Computed values

[r2SCAN] cubic perovskite RbMnF3 (Pm-3m), +2% uniaxial strain along [110]: largest local spin magnetic moment μ_spin = 4.550 μB
[PBEsol] MgZn2Se3 (P3m1): electron band mass = 0.11 mₑ
[HSE06@PBE] CsLi3S2 (P-3m1): calculated lowest direct band-gap energy E_dir = 3.815 eV
[MACE-MPA-0 (machine-learned potential)] In2GeSiO7 (Cm) (remark: without LO-TO splitting): highest Γ-point phonon frequency = 1009 cm-1
[SevenNet-0 (machine-learned potential)] PtTe (P63/mmc): formation energy from the elements = -0.26 eV/atom
[GFN1-xTB (tight binding)] CoNiSi4 (R-3m), +1.5% uniaxial deformation along [11-20], cell otherwise fixed: strain energy E_s = 1.817 meV/atom, uniaxial stress (tension positive) = 2.568 GPa
[HSE06@PBE] ZrGeSi2O8 (Imm2): calculated lowest direct band-gap energy E_dir = 4.555 eV
[PBEsol] ordered CsSn0.5Ge0.5Br3 (P4/mmm), shear strain of +0.75% between the [100] and [001] directions: average nearest-neighbor distance = 3.013 Å, d_min(Sn–first shell) = 2.819 Å, maximum distance from Sn to its first-shell neighbors = 2.898 Å
[HSE06@PBE] SiO2 (P6322), +1.5% biaxial strain in the (11-20) plane: calculated lowest direct band-gap energy E_dir = 7.219 eV; vs measured: unstrained SiO2 (P42/mnm): optical gap 8.75 eV (single crystal, 290 K, optical absorption threshold)
[PET-OMAD-S (machine-learned potential)] NaS (F-43m): mean atomic volume = 30.3 Å³ per atom; vs measured: NaS (R-3m): volume 26.23 Å³/atom (diffraction)
[PET-OMat-S (machine-learned potential)] GaSc2H9 (P-3m1): formation energy from the elements = -0.01 eV/atom
[SCAN] Re2ZnAl (P4/mmm): DOS within ~0.2 eV of E_F = 0.838 states/eV per atom, Fermi-surface average of v_F = 5.633 10⁵ m/s
[Stillinger-Weber (force field)] W2SSe3, sheet, +3% uniaxial strain in its plane, at right angles to a shortest lattice vector, other dimensions held: strain energy E_s = 10.71 meV/atom, σ_2D (uniaxial, tensile positive) = 3.663 N/m
[PBE+D3(BJ)] ordered InTe0.125S0.125Se0.75 (R3m), (0001) biaxial strain, ε = -2%: lowest zone-center optical phonon frequency (negative if imaginary) = 37.92 cm-1
[PBEsol0] cubic perovskite BaTiO3, shear strain of +2.25% between the [001] and [110] directions: calculated lowest direct band-gap energy E_dir = 3.738 eV; vs measured: unstrained BaTiO3 (Pm-3m): band gap 3.41 eV (thermal gap from high-temperature equilibrium conductivity (above 600 C), conductivity minimum vs PO2)
[LDA (VWN)] ordered Ga0.5Al0.5N (P3m1): calculated band gap = 2.90 eV